Mg5ZnO6 (space group C2/m), F substituting for O (next to 6 Mg), 1 in 12 / PBE / a-axis lattice constant 15.86 angstrom / cell parameter along the b axis 3.055 angstrom / lattice parameter c 5.296 angstrom / avg. dopant–NN distance (6 neighbors) 2.257 angstrom / relative change in mean atomic volume 4.207 %
Cs2SiAs2 (space group Ibam) / PBEsol / a-axis lattice constant 7.544 angstrom / cell parameter along the b axis 14.42 angstrom / lattice parameter c 6.416 angstrom; vs measured: a = 7.571, b = 14.425, c = 6.42 Å (on the paper's own axes)
GeSi3 (space group Amm2), Ge-site Sb (Sb_Ge), doped at 1 in 8, biaxially strained by +0.75% in the (11-20) plane / PBEsol / a-axis lattice constant 12.88 angstrom / cell parameter along the b axis 3.882 angstrom / lattice parameter c 6.756 angstrom / avg. dopant–NN distance (4 neighbors) 2.569 angstrom / relative change in mean atomic volume 0.577 %
SnGeSi2O8 (space group Cmm2) / PBEsol / a-axis lattice constant 6.141 angstrom / cell parameter along the b axis 6.278 angstrom / lattice parameter c 5.767 angstrom